Simulation summary

LAK gives TaW3 in P4/mmm a calculated band-gap energy of 0.00 eV.

vdW-DF predicts that TiAuZn2 in #216 (fixed TiPdZn2 cell) has an electronic density of states near the Fermi level (within about 0.2 eV) of 0.521 states/eV per atom and a Fermi velocity averaged over the Fermi surface of 3.832 10⁵ m/s.

PBEsol gives Y2O2Se in #164 (-2% [11-20] uniaxial strain) a calculated minimum vertical band gap of 2.263 eV.

GAM gives LiK3S2 in P-4m2 a direction-averaged hole mass mh (harmonic mean) of 3.588 m0.

r²SCAN+D3(BJ) gives SnP in #160 an electronic density of states near the Fermi level (within about 0.2 eV) of 0.039 states/eV per atom.

r2SCAN gives 1T-NbTe2 (at a pressure of 1 GPa) an electronic density of states near the Fermi level (within about 0.2 eV) of 0.618 states/eV per atom and a Fermi velocity averaged over the Fermi surface of 4.652 10⁵ m/s.

r2SCAN gives In2SSe2 in #44 (remark: without LO-TO splitting) a highest-frequency Γ mode without LO–TO splitting of 345 cm⁻¹.

PBEsol gives Be2Sn2P3As in #5 a direction-averaged hole mass mh (harmonic mean) of 0.207 m0, a G_Hill of 48.97 GPa, a VRH-averaged elastic modulus E of 120.7 GPa, a Hill-averaged Poisson ratio of 0.233 and a polycrystalline longitudinal sound velocity of 5.669 km s⁻¹.

r²SCAN+D3(BJ) predicts that 2H-WSe2 in P63/mmc (+4.5% shear strain between [1-100] and [11-20]) (remark: without LO-TO splitting) has a highest-frequency Γ mode without LO–TO splitting of 311 cm⁻¹. Experimentally, unstrained WSe2 (P63/mmc) has a highest zone-centre phonon of 310 cm⁻¹ (resonant Raman scattering).

MS-PBEl predicts that TiNi2Al3 in #123 (fixed CoNi2Al3 cell) has an electronic density of states near the Fermi level (within about 0.2 eV) of 0.434 states/eV per atom.

PBEsol gives Al4NSb3 in I-42m an average volume per atom of 22.7 A^3/atom.

WC predicts that BeZnSe2 in #156 (-4.5% [0001] uniaxial strain, lateral dimensions fixed) has a calculated minimum vertical band gap of 2.463 eV.

PBEsol+SOC predicts that NbNi8 in I4/mmm has a net magnetic moment μ of 0.08 Bohr magnetons per atom.

PET-OMAD-S+D3(BJ) (machine-learned potential) gives CuAlTe2 in #6 (at a pressure of 0.5 GPa) (remark: doubtful; without LO-TO splitting) a highest-frequency Γ mode without LO–TO splitting of 362 cm⁻¹.

HISS gives AgPS in #62 (at a pressure of 4.5 GPa) a calculated band-gap energy of 1.21 eV.

HSE12s predicts that CaScS2 in P4/mmm has an electronic density of states near the Fermi level (within about 0.2 eV) of 0.303 states/eV per atom and a Fermi velocity averaged over the Fermi surface of 7.304 10⁵ m/s.

PBEsol gives MgHg2ZnSe4 in #160 (+0.8% [0001] uniaxial strain) a total energy per atom referenced to zero strain of 0.331 meV atom⁻¹ and a uniaxial stress σ (positive in tension) of 0.503 GPa.

HSE06 predicts that NiPtAl2 in #123 (-0.8% [001] uniaxial strain) has an average volume per atom of 13.2 A^3/atom.

SCAN+rVV10 gives Ta3Ru2In3 in #189 an average volume per atom of 17.8 A^3/atom.

PBEsol predicts that Lu5In in #123 has an average volume per atom of 26.3 A^3/atom.

HSE06 predicts that BaAu2GaGe in #119 (under biaxial strain of -2.25% in the (110) plane, other dimensions fixed) has a calculated band-gap energy of 0.00 eV.

HSE06 gives NbIrCo in P63/mmc (+2.4% uniaxial strain along [11-20]) a calculated band-gap energy of 0.00 eV.

PBEsol predicts that Mg3TiPd4 in #123 (remark: without LO-TO splitting) has a highest-frequency Γ mode without LO–TO splitting of 296 cm⁻¹.

PET-MAD-S 1.6 (machine-learned potential) gives PbMg2ZnSeTe3 in Amm2 (on the lattice of HgMg2ZnSeTe3) a lowest q = 0 optical phonon frequency ν_opt (minus sign if imaginary) of 16.71 cm⁻¹.